Simulation summary

[r²SCANh, of the electrons alone, at long wavelengths] Ag2MgSiS4 (space group I-42m): birefringence = 0.128, refractive index = 2.234
[r²SCAN] MgIn2O4 (space group Imma): volume = 12.5 Å³/atom
[r²SCAN+rVV10] Mg7Sn4 (space group Immm): density = 3.96 g/cm³, energy above competing phases = 148 meV/atom, cohesive energy = 2.52 eV/atom, states at Fermi level = 0.22 per eV per atom
[r²SCAN+rVV10] Ni2RhS4 (space group Imma): shear modulus = 49 GPa, Young's modulus = 129 GPa
[r²SCAN] Rb3InBi2 (space group Ibam): density = 4.69 g/cm³, energy above competing phases = -15 meV/atom, cohesive energy = 2.03 eV/atom
[r²SCAN] VAl12 (space group Im-3): formation energy = -0.07 eV/atom
[r²SCAN+U] KCu2H3P2O8F2 (space group C2/m): shear modulus = 26 GPa, Young's modulus = 66 GPa
[r²SCAN+rVV10] rhombohedral K2Sn2O3 (space group R-3m): formation energy = -1.63 eV/atom
[PBEsol] tetragonal Pt2Si: density = 15.14 g/cm³, energy above competing phases = -75 meV/atom, states at Fermi level = 0.25 per eV per atom; vs experiment: density = 15.196 g/cm³ (α, ZrH2 type, at 34 at.% Si, X-ray density)
[r²SCAN] langasite-type Ba3Ga3TaSi2O14: Debye mean of the sound speeds = 3.33 km/s, highest sound speed in any direction = 5.78 km/s, lowest sound speed in any direction = 2.79 km/s, acoustic impedance of a polycrystal = 30.2 MRayl, least lattice thermal conductivity at 300 K by Cahill's model = 0.96 W/(m K)
[derived from displacements and Berry phases for the dielectric response (r²SCAN+U)] CaLaCrVO6 (space group Pc): lowest polar vibration = 105 cm⁻¹
[r²SCAN] BaNi2Si2 (space group Cmcm): density = 5.23 g/cm³, energy above competing phases = -36 meV/atom, cohesive energy = 4.73 eV/atom, states at Fermi level = 0.31 per eV per atom
[r²SCAN] Cs2RbTe3 (space group C2/m), (112) surface: surface energy = 0.10 J/m2
[r²SCAN] Mg3MnTe4 (space group P-43m): density = 3.98 g/cm³, energy above competing phases = 12 meV/atom, cohesive energy = 3.12 eV/atom
[r²SCAN] Ca2Pd2Bi (space group Fdd2): bulk modulus = 59 GPa
[r²SCAN+rVV10] ZrSnO3 (space group R-3), (0001) face: ionization energy = 5.28 eV
[r²SCAN] CaPt2Ge2 (space group P4/nmm): highest vibration at Γ, without the longitudinal shift = 233 cm⁻¹, lowest optical vibration = 43 cm⁻¹, frequency of Ca in step with its own copies = 147.4 cm⁻¹
[HSE06] K2PbBe2F8 (space group R-3m): calculated least direct gap = 7.22 eV
[r²SCAN] Sc3Al (space group P63/mmc), (10-13) face: work function = 3.48 eV
[r²SCAN] Ta4SiB (space group P4/mcc), (332) surface: surface energy = 3.16 J/m2
[r²SCAN+rVV10] CdC6O2N10H8 (space group Fdd2): shear modulus = 9 GPa, Young's modulus = 23 GPa
[Slack's formula on r²SCAN's elastic constants] beta-LiGaO2: lattice thermal conductivity at 300 K by Slack's formula = 5.29 W/(m K); vs experiment: thermal conductivity = 17 W/(m K) (single crystal, 295 K, 3-omega)
[isotropic Eliashberg theory in PBEsol] Ti5ON4 (space group Immm): superconducting temperature by isotropic Eliashberg theory = 19.6 K
[HSEsol] Ba2AsCl (space group I41/amd): net magnetic moment = 0.00 μB/atom